compound & symmetry & case & functional & remark & result & observed \\
\hline
HfN & P63/mmc & (10-10) surface, 10.9 Å film & DFT (PBE) & - & specific surface energy 2.0 J m⁻² & - \\
GeSi3O8 & Cmmm & B substituting for Si (site 1 of 2), 1 in 12 & DFT (PBEsol) & - & a-axis length 6.018 Å; cell length b 6.079 Å; lattice constant c 5.446 Å; mean dopant-site bond length (CN = 6) 1.934 Å; per-atom volume change ΔV/V$_0$ 0.756 % & - \\
Hf2GeSi3N8 & Cm & - & PET-OMat-S (machine-learned potential) & - & largest normal-mode wavenumber at the simulation cell's Brillouin-zone center 986.6 1/cm & - \\
3R-WS$_2$ & R3m & nanosheet, 3 layers & r²SCAN+D3(BJ) & doubtful & IP 5.3 eV & WS2 (R3m): ionisation energy = 5.74 eV (film, 1 layer) \\
AuAgLi$_4$F$_{10}$ & Amm2 & - & DFT (PBE) & - & ΔE$_f$ -2.0 eV atom⁻¹ & - \\
Y$_2$LuLaO$_6$ & P3m1 & - & revTPSS & doubtful: it includes the strain energy of another functional's geometry & formation energy referenced to the P3m1 phases of LaYO$_3$ and LuYO$_3$ 22.40 meV/atom & - \\
NiCsCl$_3$ & P6$_3$/mmc & - & vdW-DF2 & doubtful: it includes the strain energy of another functional's geometry & ΔE$_f$ -1.6 eV atom⁻¹ & - \\
SnCdLi$_2$Ge$_2$ & R3m & neutral antisite germanium on the tin sublattice, 24-atom cell & DFT (PBE) & - & density of states within about 0.4 eV of the Fermi energy 0.201 states/eV per atom & - \\
MoSTe & R3m & nanosheet, 4 layers & PBE+D3(BJ) & - & average nearest-neighbor distance 2.516 Å; out-of-plane distance between the outermost atoms 22.70 Å; mean interlayer d-spacing 6.437 Å & - \\
InAlO3 & P63/mmc & (10-10) surface, 11.3 Å film & HSE06@PBE & - & theoretical band gap 2.9 eV & - \\
t-HfO$_2$ & - & lanthanum-for-hafnium substitution, under +0.75% of biaxial strain in the (001) plane, 1 in 8 & DFT (PBE) & - & ΔE$_{sub}$ 2.7 eV & - \\
AgAuPt$_2$ & C2/m & - & WC & - & density of states within about 0.2 eV of the Fermi energy 0.478 states/eV per atom & - \\
Mn$_3$Ge & Pm$\bar{3}$m & - & DFT (PBEsol) & - & density of states within about 0.2 eV of the Fermi energy 1.112 states/eV per atom; average v$_F$ 1.868 10⁵ m/s; spin polarisation of the electronic states near the Fermi level 62.47 %; maximum site-projected spin moment 1.662 Bohr magnetons & Mn3Ge (D0_19, P63/mmc): ordered moment = 2.4 μB (for Mn, 77 K, composition Mn3.4Ge) \\
HInO$_2$(1 1 0) & Pmn2$_1$ & 13.6 Å film & DFT-LDA & doubtful: it includes the strain energy of another functional's geometry & specific surface energy 1.1 J m⁻² & - \\
IrRu$_3$(1 0 0) & Imm2 & 4.0 Å film & DFT (PBEsol) & - & average nearest-neighbor distance 2.460 Å; distance between the top and bottom atomic planes of the slab 2.525 Å; minimum distance between any two atoms 2.419 Å & - \\
CaF2-type CoSi$_2$(1 1 0) & - & 9.4 Å film & DFT (PBE) & - & density of states within about 0.2 eV of the Fermi energy 0.553 states/eV per atom & - \\
CuZrSiP(1 0 0) & P4/nmm & 7.1 Å film & DFT (PBEsol) & - & density of states within about 0.2 eV of the Fermi energy 0.494 states/eV per atom & - \\
Al5InN2P4 & Pm & - & MACE-MPA-0 (machine-learned potential) & - & ΔE$_f$ -0.6 eV atom⁻¹ & - \\
rosiaite (PbSb$_2$O$_6$) & - & neutral antisite lead on the antimony sublattice, 27-atom cell, from the pure elements & DFT (PBE) & doubtful & ΔE$_f$ 3.7 eV & - \\
GaIn$_2$As$_3$ & I$\bar{4}$m2 & neutral antisite gallium on the indium sublattice, 30-atom cell, from the pure elements & DFT (PBEsol) & - & ΔE$_f$ -0.2 eV & - \\
AlIn$_2$P$_3$ & P3m1 & tellurium-for-phosphorus substitution (next to 4 In), 1 in 12 & DFT-LDA & - & theoretical largest E$_g$ near the Fermi energy 0.669 eV; theoretical HOMO-LUMO gap 0.000 eV & - \\
dhcp Al(10$\bar{1}$0) & P6$_3$/mmc & 9.9 Å film & MACE-MPA-0 (machine-learned potential) & - & specific surface energy 0.8 J m⁻² & Al (Fm-3m): mean surface energy = 1.1 J/m² (300 K, approximate) \\
AgTa(0 0 1) & P4/nmm & 18.1 Å film & WC & - & theoretical band gap 0.0 eV & - \\
anatase-type SnO$_2$ & I4$_1$/amd & - & rigid-ion Morse (force field) & - & stiffness matrix element C44 42.25 GPa; isotropic Poisson ratio (VRH) 0.324; polycrystalline P-wave velocity 6.390 km s⁻¹; transverse elastic wave velocity in the polycrystal 3.261 km s⁻¹; Debye temperature (elastic) 460.0 K & SnO2 (P42/mnm): Poisson's ratio = 0.29 (single crystal, Voigt-Reuss-Hill average of ultrasonic elastic constants), longitudinal speed of sound = 7.046 km/s (single crystal, Voigt-Reuss-Hill average of ultrasonic elastic constants), Debye temperature = 570 K; SnO2 (rutile, P42/mnm): transverse speed of sound = 3.818 km/s (298 K, Hill average from single-crystal constants, ultrasonic pulse) \\